When ZnCl2 (P21/c) is measured, the volume is 25.33 Å³/atom (diffraction). We ran rVV10 on ZnCl2 in R-3m and found that its volume is 21.6 Å³/atom.

When YScAlN3 in I4mm is calculated with DFT (PBE), the hole mass (harmonic mean over directions) is 0.407 m_e.

When In4AlP5 in Imm2 is calculated with rVV10, the hole mass (harmonic mean over directions) is 0.147 m_e.

When ZnO (hexagonal, P63mc) is measured, the formation enthalpy is -348 kJ/mol, or -1.8 eV/atom (293 K). When ZnO in F-43m is calculated with MACE-MPA-0+D3(BJ) (machine-learned potential), the formation energy is -1.57 eV/atom.

When LiAlS2 in P3m1 is calculated with WC (remark: without LO-TO splitting), the highest zone-center phonon is 564 cm-1.

We ran r2SCAN+rVV10 on Ca3MnO4 in P4/mmm (remark: not the ground state) and found that its hole mass (harmonic mean over directions) is 0.877 m_e and its largest spin moment on one atom is 4.244 μB.

We ran DFT (PBEsol) on LaPtBi in F-43m (on the lattice of DyPtBi) and found that its longitudinal speed of sound in a polycrystal is 3.994 km/s, its transverse speed of sound in a polycrystal is 1.948 km/s and its elastic Debye temperature is 223.9 K.

When SnGe in R-3m (+0.75% uniaxial deformation along [11-20]) is calculated with DFT (PBE), the volume is 30.0 Å³/atom.